cadmium germanium phosphide chalcopyrite by LDA -> theoretical bandgap 0.61 eV [experiment: band gap = 1.8 eV]
monoclinic hafnium oxide, +3% strain along [001], no Poisson relaxation by PBEsol -> elastic strain energy 8.900 meV atom⁻¹, stress along the uniaxial loading direction (positive for tension) 9.102 GPa
barium gold indium silicide (BaAuIn2Si) (space group I4mm) by HSEsol -> theoretical bandgap 0.00 eV
potassium iridium selenide (KIrSe2) (space group P-3m1) by HSE06 -> mean atomic volume 23.1 Å³ per atom
scandium aluminum nitride (Sc4Al3N7) (space group R-3m) by DD-PBE0+SOC -> theoretical bandgap 0.99 eV
rubidium sodium zinc oxide (RbNaZnO2) (space group I4mm) by PBEsol (remark: without LO-TO splitting) -> ω_max(Γ) 765 cm-1
Hf-Zr-In compound Hf2ZrIn (space group P4/mmm) by RPA@r2SCAN -> ΔHf -0.11 eV/atom
Br1 Cs3 I2 (space group P-3m1) by PBEsol+D3(BJ) -> mean atomic volume 49.4 Å³ per atom
KZn4Sb3 (space group P4/mmm) by PBEsol -> elastic stiffness coefficient c33 36.25 GPa, elastic stiffness coefficient c44 4.31 GPa, Poisson's ratio (Hill) 0.396, longitudinal wave velocity of the polycrystalline aggregate 2.608 km s⁻¹, vt (polycrystal) 1.081 km s⁻¹, Debye temperature from elastic constants 123.6 K
W-Ir-Ni compound W2IrNi (space group Pmm2), [100] axis strained uniaxially by +3% by PET-OMat-S (machine-learned potential) (remark: without LO-TO splitting) -> ω_max(Γ) 206 cm-1
Hf-Ag-Ni-Al compound Hf2AgNi3Al2 (space group P-4m2) by r2SCAN-L -> mean atomic volume 14.8 Å³ per atom
Zr4Nb3VW4 (space group P2/m) by PET-OMAD-S (machine-learned potential) -> bulk modulus B0 166 GPa
scandium niobate (space group I41/a), in the unit cell of LuNbO4 by HSE06 -> theoretical smallest direct gap 5.123 eV [experiment: ScNbO4 (P2/c): optical gap = 4.8 eV (from a fit with excitons, not a Tauc plot, at room temperature, by diffuse reflectance, on a powder)]
magnesium lead mercury sulfide (MgPbHg2S4) (space group I-42m) by TASK -> harmonic average of the effective mass of holes over crystal directions 0.867 mₑ
Al2 Ga2 S5 Se1 (space group C2) by SevenNet-l3i5 (machine-learned potential) -> G_VRH 27.82 GPa, Young's modulus (Voigt–Reuss–Hill average) 75.39 GPa, Poisson's ratio (Hill) 0.355, longitudinal wave velocity of the polycrystalline aggregate 5.675 km s⁻¹, vt (polycrystal) 2.692 km s⁻¹, Debye temperature from elastic constants 339.6 K
BaWS4 (space group I41/a) by PET-OMat-S (machine-learned potential) -> mean atomic volume 29.4 Å³ per atom
Cd1 Hg2 S5 Se1 Zn3 (space group Cm), +1.2% biaxial strain parallel to (001) by HSE06 -> min. optical phonon freq. at Γ (imag. as negative) 22.72 cm-1
TaPdNi2Ge2 (space group P4mm) by PBEsol -> mean atomic volume 13.8 Å³ per atom
nickel gallium selenide (NiGa2Se4) (space group P-42m) by r2SCAN -> density of states within about 0.2 eV of the Fermi energy 0.212 states/eV per atom, spin polarization near the Fermi level -92.91 %, highest spin magnetic moment among all atomic sites 1.300 μB
Cl1 I1 Rb1 (space group Cm) by HSE06 -> mean atomic volume 47.4 Å³ per atom
Au-Mg-Bi compound AuMgBi (space group F-43m), under 3 GPa pressure by PBEsol -> mean atomic volume 23.3 Å³ per atom
In2 S1 Se1 (space group P2/m) by HSE06+D3(BJ) -> electron effective mass m* 0.14 mₑ
Re2 S2 Se4 W1 (space group Cm) by PET-OMat-S+D3(BJ) (machine-learned potential) -> min. optical phonon freq. at Γ (imag. as negative) 73.75 cm-1
wurtzite CdS (space group P63mc), +1% biaxial strain in the (11-20) plane by LDA -> mean atomic volume 24.3 Å³ per atom [experiment: unstrained CdS (P63mc): volume = 25.12 Å³/atom (diffraction)]